* delafossite PdCoO2 (R-3m), +1.6% biaxial strain in the (10-10) plane, other dimensions held: DFT-PBEsol lowest optical phonon at the zone centre (negative if imaginary) 156.9 cm⁻¹
* AsF4 (P1, #1), at 4.5 GPa: r2SCAN+D3(BJ) lowest optical phonon at the zone centre (negative if imaginary) 23.19 cm⁻¹
* Ga2S2Se (Imm2): DFT-r2SCAN bulk modulus 37 GPa
* I8BrCl3 (P1, #1): HSE06+D3(BJ) volume 37 Å³/atom
* WCo3Al2 (P4/mmm, #123): EAM (force field) (remark: doubtful: it relaxed to a cell whose proportions differ from the given one's by over 8%) volume 14 Å³/atom
* ZrGaInAl (Pmmm, #47): DFT (LDA) (remark: without LO-TO splitting) top optical phonon 276 cm-1
* delafossite copper aluminum dioxide (R-3m, #166), +2% biaxial strain in the (10-10) plane: HISS theoretical band gap 4.1 eV
* CaMg6Sc (P-6m2, #187): DFT-PBEsol elastic constant C33 82.22 GPa, elastic constant C44 20.71 GPa, Poisson's ratio (Hill average) 0.297, longitudinal speed of sound in a polycrystal 5.547 km/s, transverse speed of sound in a polycrystal 2.981 km/s, elastic Debye temperature 342.8 K
* TiNbGaC (P6_3mc, #186): DFT-HSE06 density of states within about 0.2 eV of the Fermi level 0.241 states/eV per atom
* PtPdIn (C2/m, #12): PBEsol+DMFT theoretical band gap 0.0 eV
* Sc6B2InSn (Fm-3m, #225): rSCAN (remark: doubtful: it includes the strain energy of another functional's geometry) energy of formation -0.6 eV/atom
* CoSi2 (I4/mcm), at 6 GPa: DFT-PBEsol volume 11 Å³/atom; vs measured: CoSi2 (Fm-3m) at ambient pressure: volume = 12.87 Å³/atom (diffraction)
* SiTeS (Ima2): PET-OMat-S+D3(BJ) (machine-learned potential) bulk modulus 15 GPa
* LiHfRhSi (F-43m, #216): TM theoretical smallest direct gap 2.114 eV
* ordered Sr0.75Ca0.25Br2 (I4/mmm, #139): SevenNet-0 (machine-learned potential) elastic constant C44 4.83 GPa, Poisson's ratio (Hill average) 0.360, longitudinal speed of sound in a polycrystal 3.283 km/s, transverse speed of sound in a polycrystal 1.537 km/s, elastic Debye temperature 159.5 K
* pyrite-type zinc dioxide: DFT-PBEsol lowest optical phonon at the zone centre (negative if imaginary) 127.0 cm⁻¹
* NbIrCo (P63/mmc), +1.2% uniaxial strain along [11-20]: DFT (LDA) density of states within about 0.2 eV of the Fermi level 0.761 states/eV per atom, energy relative to the unstrained cell 2.197 meV/atom, uniaxial stress, positive in tension 4.495 GPa
* Ga4AlN4As (I-4m2, #119), at 5 GPa: SevenNet-0 (machine-learned potential) (remark: doubtful: it relaxed to a cell whose proportions differ from the given one's by over 8%) lowest optical phonon at the zone centre (negative if imaginary) 60.47 cm⁻¹
* ZnInAlO4 (Imma, #74): DFT-r2SCAN (remark: without LO-TO splitting) top optical phonon 670 cm-1
* Be4ZnSe5 (I-4m2, #119): PBEsol+U hole mass (harmonic mean over directions) 0.381 m_e
* Tl2PdCl3Br (Amm2, #38): DFT-HSE06 volume 33 Å³/atom
* AgInC4N4 (P-43m, #215): DFT-r2SCAN theoretical smallest direct gap 4.509 eV
* AgInTeSe (P1, #1): DFT (LDA) energy of formation -0.2 eV/atom
* ordered Zr0.5Ti0.5O2 (C2, #5), -1.5% biaxial strain in the (001) plane: DFT-PBEsol (remark: without LO-TO splitting) top optical phonon 677 cm-1; vs measured: unstrained Zr0.5Ti0.5O2 (alloy, Pbcn): highest zone-centre phonon = 799 cm⁻¹ (Raman spectroscopy)